Computed values

formula, space group, system, theory, remark, result, measured
VSn2, #140, -, HSEsol, -, calculated band gap 0.00 eV, -
Fr2ZnSe2, #72, "neutral Fr(i), 30-atom cell, from the pure elements", HSE06, doubtful: it includes the strain energy of another functional's geometry, formation energy 2.06 eV, -
Pd3Se8, #148, "neutral O(i), 44-atom cell", r2SCAN, -, largest shift of a host atom 0.271 Å, -
ordered Sc0.2In0.4Ga0.4N, #8, -, LDA, doubtful, hole mass (harmonic mean over directions) 0.506 m_e, -
MoAl5, P6322, "Cd substituting for Mo, 1 in 6", r2SCAN, -, density of states within about 0.4 eV of the Fermi level 0.280 states/eV per atom, -
Sc6GeSe2S3, C2/m, "neutral Sc interstitial, 36-atom cell, from the pure elements", OFR2, doubtful: it includes the strain energy of another functional's geometry, formation energy 4.20 eV, -
CsKO(001) slab, #12, 13.5 Å film, GAM, -, electron affinity 1.67 eV, -
Fe11Co, P-6m2, "Ga substituting for Fe (site 1 of 6), 2.27% Ga", PBEsol, "doubtful: the cells may be in different spin or electronic states, so their differences needn't come from the stated change", lattice constant a 2.439 Å; lattice constant c 23.36 Å; mean distance from the doped site to its 12 nearest neighbours 2.464 Å; change in volume per atom 2.123 %, -
KSrSb, P63/mmc, -, rev-vdW-DF2, -, electron effective mass 0.14 electron masses, -
Rb2VF4, #139, "Ba(Rb), 1 in 8", PBEsol+DMFT, -, largest lasting moment of a d shell in the paramagnet 2.975 μB; largest instantaneous moment of a d shell 2.992 μB, -
VMo2B2, #127, -, MS-B86bl, doubtful: it includes the strain energy of another functional's geometry, formation energy -0.58 eV per atom, -
A15 V3Pd, Pm-3n, "Au substituting for Pd, 1 in 8", r2SCAN, -, lattice constant a 4.789 Å; mean distance from the doped site to its 12 nearest neighbours 2.699 Å; change in volume per atom 0.481 %, -
B20 MnSi, P213, -, PBEsol, -, volume 11.2 Å³ per atom, volume = 11.82 Å³/atom (diffraction)
Pd2InSb(010) slab, #14, 9.4 Å film, SevenNet-l3i5 (machine-learned potential), -, surface energy 0.66 J/m², -
SrMgPd2Ga, #119, -, MS-B86bl, -, density of states within about 0.4 eV of the Fermi level 0.444 states/eV per atom, -
TiTaSb, I4/mmm, "(100) surface, 8.0 Å film", r²SCAN+SOC, -, work function 4.29 eV, -
high-pressure clinoenstatite (MgSiO3), C2/c, "Ga substituting for Mg (site 1 of 2), 1 in 12", PBEsol, "doubtful: the moment doesn't fit the electron count, so bands are partly filled on this k-mesh", calculated widest gap near the Fermi level 3.565 eV; calculated gap between filled and empty levels 0.000 eV, "undoped MgSiO3 (enstatite, Pbca): band gap = 8.8 eV (300 K, normal-incidence specular reflectance)"
AgAu3O6, P1, -, SevenNet-l3i5 (machine-learned potential), -, volume 14.0 Å³ per atom, -
CsH4AlO2F4, #15, "neutral Va(H) (site 2 of 2), 24-atom cell, from the pure elements", r2SCAN, -, formation energy 3.47 eV, -
Hf3WC4, C2/m, -, r²SCAN-L, -, density of states within about 0.2 eV of the Fermi level 0.291 states/eV per atom, -
RuRhPtAl3, #38, -, PET-OMAD-S (machine-learned potential), -, formation energy -0.97 eV per atom, -
TiPdAu2(100) slab, #59, 7.0 Å film, HLE17, -, density of states within about 0.2 eV of the Fermi level 1.065 states/eV per atom, -
Mg3Rh2Zn4(100) slab, #12, 8.3 Å film, optB88-vdW, -, work function 3.47 eV, -
V4C2PS, P-6m2, "(11-20) surface, 6.1 Å film", HSE06, -, calculated band gap 0.00 eV, -